Simulation summary

Compound & Symmetry & Case & Theory & Remark & Result & measured \\
\hline
InO$_{6}$Si$_{2}$V & C2/c & - & PBE+U & - & unit-cell edge length a 9.971 Å; unit-cell parameter b 9.326 Å; unit-cell parameter c 5.457 Å; interaxial angle β in the conventional cell 103.7 degrees & - \\
Hf3Zr2N5 & C2/m & - & r²SCAN & - & unit-cell edge length a 10.65 Å; unit-cell parameter b 3.205 Å; unit-cell parameter c 7.897 Å; calculated density 11.16 g/cm³; mean NN distance 2.244 Å; interaxial angle β in the conventional cell 119.6 degrees & - \\
GeRu$_{4}$Si & P-6 & - & PBE & - & unit-cell edge length a 6.186 Å; unit-cell parameter c 7.679 Å; calculated density 9.885 g/cm³; mean NN distance 2.418 Å & - \\
Al$_{5}$BN$_{5}$P & P3m1 & uniaxial strain ε = +2.4% along [0001] & LDA & - & unit-cell edge length a 3.095 Å; unit-cell parameter c 15.54 Å; calculated density 3.178 g/cm³; mean NN distance 1.846 Å; shortest B–neighbor distance in the first coordination shell 1.592 Å; longest B bond length in the first coordination shell 1.592 Å & - \\
CdIn & Pmmn & -3% (001) biaxial strain & PBEsol & - & unit-cell edge length a 3.125 Å; unit-cell parameter b 4.272 Å; unit-cell parameter c 6.882 Å; calculated density 8.214 g/cm³; mean NN distance 3.095 Å; shortest In–neighbor distance in the first coordination shell 3.125 Å & - \\
Sr2CoMoO6 & Fm-3m & at 2 GPa & PBEsol & doubtful & unit-cell edge length a 7.787 Å & - \\
AlGa$_{2}$N$_{4}$Sc & P4mm & - & PBE & - & unit-cell edge length a 3.067 Å; unit-cell parameter c 8.500 Å; calculated density 5.555 g/cm³; mean NN distance 2.061 Å & - \\
3R-CaSi$_{2}$ & R-3m & -2.4% (0001) biaxial strain & PBEsol & - & unit-cell edge length a 3.718 Å; unit-cell parameter c 15.82 Å; calculated density 2.532 g/cm³; mean NN distance 2.587 Å; shortest Si–neighbor distance in the first coordination shell 2.364 Å; longest Si bond length in the first coordination shell 2.364 Å & unstrained CaSi2 (3-layer polytype, R-3m): a = 3.825, c = 15.882 Å (powder X-ray diffraction); unstrained CaSi2 (C12, R-3m): density = 2.5 g/cm³ \\